In the lab, Mg0.5Zn0.5O (alloy) shows a band gap of 4.5 eV (film, metastable solid solution). ZnMgO2 in Pmmn (+1.2% uniaxial strain along [001]) was studied in r2SCAN, where its calculated band gap equals 2.68 eV.

AlGa4P5 in R3m was studied in vdW-DF-C09, where its volume per atom equals 20.7 Å³/atom.

BiInAu4 in R3 (-1.5% uniaxial strain along [0001]) was studied in LDA, where its frequency of the lowest Γ-point optical mode (negative values denote imaginary frequencies) equals -28.65 cm^-1.

In3P2As in Imm2 was studied in PBE+D3(BJ) (remark: doubtful: it includes the strain energy of another functional's geometry), where its formation energy equals -0.20 eV/atom.

Within PBE, TiZrGe2 in Cmmm (remark: without LO-TO splitting) is found to have a top zone-centre optical mode of 262 cm^-1.

Within r2SCAN, SnAgNaCdSe4 in C2 (at 2 GPa) is found to have a calculated minimum direct energy gap of 0.932 eV.

Measurements on unstrained In2Ge2O7 (C2/m) find a band gap of 4.43 eV. Within GLLB-SC, In2Ge2O7 in Fd-3m (+0.5% biaxial strain in the (110) plane) is found to have a calculated minimum direct energy gap of 3.316 eV.

Experimentally, BaO (Fm-3m) has a Poisson's ratio of 0.297 (rock salt, 298 K, adiabatic, Hill average of single-crystal constants, ultrasonic pulse), a longitudinal speed of sound of 4.489 km/s (rock salt, 280 K, adiabatic, Hill average of single-crystal constants, ultrasonic pulse), a transverse speed of sound of 2.473 km/s (rock salt, 280 K, adiabatic, Hill average of single-crystal constants, ultrasonic pulse) and a Debye temperature of 291.6 K (rock salt, 298 K, from elastic constants, Hill average of single-crystal constants). Within r2SCAN, rock-salt baria is found to have a ν_VRH of 0.279, an isotropic aggregate V_P of 4.645 km/s, a polycrystalline shear wave velocity of 2.571 km/s and a Θ_D (elastic) of 306.2 K.

Within PBE, NiFeMn in Cm (+1.5% uniaxial strain along [010], other dimensions held) is found to have a mean nearest-neighbor separation of 2.457 Å, a min. Fe–1NN distance of 2.442 Å and a longest Fe bond length in the first coordination shell of 2.543 Å.

Within PBE, Mo2W in P-3m1 (+1.2% uniaxial strain along [0001]) is found to have a DOS within ~0.2 eV of E_F of 0.550 states/eV per atom and a mean magnitude of the group velocity on the Fermi surface of 7.666 10⁵ m/s.

In2PCl in P-6m2 was studied in r2SCAN, where its effective mass of electrons equals 0.88 mₑ.

When unstrained CaF2 (Fm-3m) is measured, the volume is 13.58 Å³/atom (diffraction). fluorite calcium difluoride (+2% biaxial strain in the (001) plane) was studied in r2SCAN, where its volume per atom equals 13.9 Å³/atom.

ZnPbS2 in R-3m (at 2 GPa) was studied in HSE06, where its calculated band gap equals 0.69 eV.

Within B3LYP, tetragonal lead titanium oxide in P4mm (+1% biaxial strain in the (001) plane) is found to have a calculated band gap of 3.22 eV.

Within PBEsol, rutile tungsten(IV) oxide in P4_2/mnm is found to have a DOS within ~0.2 eV of E_F of 0.259 states/eV per atom.

Within revPBE+D3(BJ), a 2D sheet of GaIn3Se3S is found to have an effective mass of electrons of 0.20 mₑ.

Measurements on Rb2MnF6 (Fm-3m) find a = 8.528 Å (powder, experimental value quoted from Hoppe and Hofmann) and a density of 3.7 g/cm³ (cubic, K2PtCl6 type, flotation). Within PBEsol, Rb2MnF6 in Fm-3m is found to have a unit-cell edge length a of 8.453 Å, a volumetric mass density of 3.737 g/cm3 and a mean nearest-neighbor separation of 2.080 Å.

Measurements on InF3 (R-3c) find a volume of 15.19 Å³/atom (diffraction). Within LDA, indium trifluoride (InF3) in R-3c is found to have a volume per atom of 13.3 Å³/atom.

As measured, unstrained Cu2O (cuprite, Pn-3m) has a band gap of 2.0 eV. Within mBJ, dicopper oxide (Cu2O) in Pn-3m (-1.2% biaxial strain in the (001) plane) is found to have a calculated band gap of 0.83 eV.

CsLi2Cl3 in Cmcm was studied in rev-vdW-DF2, where its formation energy equals -2.06 eV/atom.

GeSi7C7Sn in P3m1 (-0.5% uniaxial strain along [0001]) was studied in PBEsol, where its volume per atom equals 11.9 Å³/atom.

SbVSe4 in P-6m2 (spins alternating (10-10) planes) was studied in SCAN (remark: doubtful: it includes the strain energy of another functional's geometry), where its relative energy vs. FM start equals 141.6 meV per V atom.

NiPtSi2 in Pmn2_1 (-2.4% biaxial strain in the (010) plane) was studied in PBE, where its longest Ni bond length in the first coordination shell equals 2.892 Å and its strain perpendicular to the (010) plane equals 2.649 %.

Within PET-OMat-S (machine-learned potential), CaZrPd6B in P4mm (remark: without LO-TO splitting) is found to have a top zone-centre optical mode of 523 cm^-1.